Ge₆NbTa₂ [C222] was studied in MACE-MPA-0 (machine-learned potential), where its bulk modulus K equals 185 GPa. CHfN₃Zr₃ [I4mm] was studied in PET-OMAD-S (machine-learned potential), where its bulk modulus K equals 236 GPa. Within SevenNet-l3i5 (machine-learned potential), Ba₃NbO₉Ti₂ [P3̄m1] is found to have a bulk modulus K of 144 GPa. Within PW91, AgAl₂Cu [Imm2] is found to have a bulk modulus K of 102 GPa. GeO₈Si₂Sn [C2] was studied in SevenNet-l3i5 (machine-learned potential), where its bulk modulus K equals 14 GPa. Ge₂MgO₅ [P1̄] was studied in MACE-MPA-0 (machine-learned potential), where its bulk modulus K equals 138 GPa. Within MACE-MPA-0 (machine-learned potential), BaMnO₆SrTi [Pmmm] is found to have a bulk modulus K of 146 GPa. Within MACE-MPA-0 (machine-learned potential), AsGa₆P₂Sb₃ [P31m] is found to have a bulk modulus K of 58 GPa. Al₂B₂NP₃ [Fmm2] was studied in PBEsol, where its bulk modulus K equals 138 GPa. Within PET-OMAD-S (machine-learned potential), Sr3Ca3Hg4 [Amm2] is found to have a bulk modulus K of 28 GPa. Within PBE, CuAlAsI [I212121] is found to have a bulk modulus K of 37 GPa. Within MACE-MPA-0 (machine-learned potential), C₄GeSi₆Sn [P1] is found to have a bulk modulus K of 130 GPa. PtZnZr₂ [P4mm] was studied in SevenNet-l3i5 (machine-learned potential), where its bulk modulus K equals 132 GPa. Ga₂In₆S₃Se₅ [P3m1] was studied in MACE-MPA-0+D3(BJ) (machine-learned potential), where its bulk modulus K equals 30 GPa. potassium pentafluoroaluminate [P4/mmm] was studied in PBEsol, where its bulk modulus K equals 29 GPa. Sc2AlN3 [Immm] was studied in r2SCAN, where its bulk modulus K equals 225 GPa. fcc gold was studied in EAM (force field), where its bulk modulus K equals 167 GPa. Measurements on it find a bulk modulus of 167 GPa (fcc, 298 K). Within PET-MAD-S 1.6 (machine-learned potential), Ta4As3P [C2] is found to have a bulk modulus K of 162 GPa. Within PET-OMAD-S (machine-learned potential), TiCuAl [P3m1] is found to have a bulk modulus K of 111 GPa. hafnium germanate [P2₁/m] was studied in MACE-MPA-0+D3(BJ) (machine-learned potential), where its bulk modulus K equals 91 GPa. Measurements on HfGeO4 (I41/a) find a bulk modulus of 242 GPa (high-pressure angle-dispersive powder X-ray diffraction). CuAgAl2S4 [I-4] was studied in PBE, where its bulk modulus K equals 72 GPa. Within PBEsol, AlGa₄P₅ [R3m] is found to have a bulk modulus K of 86 GPa. Within PBE, CsF₂Na [R3̄m] is found to have a bulk modulus K of 28 GPa. Within PET-MAD-S 1.6+D3(BJ) (machine-learned potential), Al₅As₃PSb [Imm2] is found to have a bulk modulus K of 68 GPa.